First-principles data

anti-CdI2-type tantalum hemicarbide, -1.2% isotropic strain within the (0001) plane by GGA-PBEsol => electrical resistivity at 300 K 14 μΩ·cm [lab value: unstrained Ta2C (P-3m1): resistivity = 49 μΩ cm (293 K)]
nickeline (nickel arsenide) in P6_3/mmc, +2% isotropic strain within the (11-20) plane by GGA-PBEsol => volume per atom 14 Å3/atom [lab value: unstrained NiAs (P63/mmc): volume = 14.07 Å³/atom (diffraction)]
VMoN2 in Imm2 by r²SCAN (remark: without LO-TO splitting) => highest optical phonon frequency at Γ 643 cm⁻¹
moissanite-6H (silicon carbide), -1.5% uniaxial strain parallel to [0001] by Tersoff (force field) => strain energy Es 4.026 meV atom⁻¹, uniaxial stress σ (positive in tension) -8.589 GPa
zincblende cadmium sulphide, -2.4% isotropic strain within the (001) plane by GGA-PBEsol => bulk modulus B0 65 GPa [lab value: unstrained CdS (wurtzite, P63mc): bulk modulus = 62.7 GPa]
rhodium aluminide in P6_3/mmc by WC => electronic DOS in a window of about ±0.2 eV centered on the Fermi energy 0.660 states/eV per atom
AlB2-type zirconium diboride by GGA-PBE => volume per atom 10 Å3/atom [lab value: volume = 10.18 Å³/atom (diffraction)]
B3N2P in I-4m2, +2% isotropic strain within the (100) plane by MACE-MPA-0+D3(BJ) (machine-learned potential) => strain energy Es 9.215 meV atom⁻¹, average of the two in-plane principal stresses (tension taken as positive) 9.900 GPa
ordered Mg0.25Zn0.75O in P-43m by PBEsol on HSE06 bands + spin-orbit coupling => direction-averaged μe at 300 K 226.3 cm²/(V s)
cubic Laves phase Mg2La by GGA-PBE => electronic DOS in a window of about ±0.2 eV centered on the Fermi energy 0.958 states/eV per atom
AlBP2 in P-4m2 by WC (remark: doubtful: the cell and its end members may not have kept one structure) => energy of mixing ΔE_mix (reference states: BP and AlP, both in space group F-43m) 260.1 meV atom⁻¹
AlYN2 in P3m1, +1% isotropic strain within the (0001) plane by LDA => theoretical Eg (direct) 2.365 eV
PtRu2 in P-3m1 by PW91+SOC => electronic DOS in a window of about ±0.2 eV centered on the Fermi energy 1.022 states/eV per atom, ⟨vF⟩ 5.066 10⁵ m/s
Cu2AgPt in I-4m2 by MACE-MPA-0 (machine-learned potential) => isotropic shear modulus μ (Hill approximation) 33.02 GPa, aggregate Young's modulus Y (VRH) 91.67 GPa, elastic stiffness c11 150.2 GPa, elastic stiffness c12 137.6 GPa, elastic stiffness c13 117.3 GPa, elastic stiffness c33 185.4 GPa
CuIrW2 in Pmm2 by SevenNet-l3i5 (machine-learned potential) => E_form 0.0 eV/atom
ceria (cerium dioxide) in Fm-3m, at p = 2 GPa by GGA-PBEsol => lowest q = 0 optical phonon frequency ν_opt (minus sign if imaginary) 288.0 cm⁻¹, ⟨ε∞⟩ 7.781, long-wavelength index of refraction (isotropic average) 2.789, birefringence (ne − no) 0.000 [lab value: CeO2 (Fm-3m) at ambient pressure: electronic permittivity = 5.31 (single crystal, transmissivity and reflectivity), refractive index = 2.4]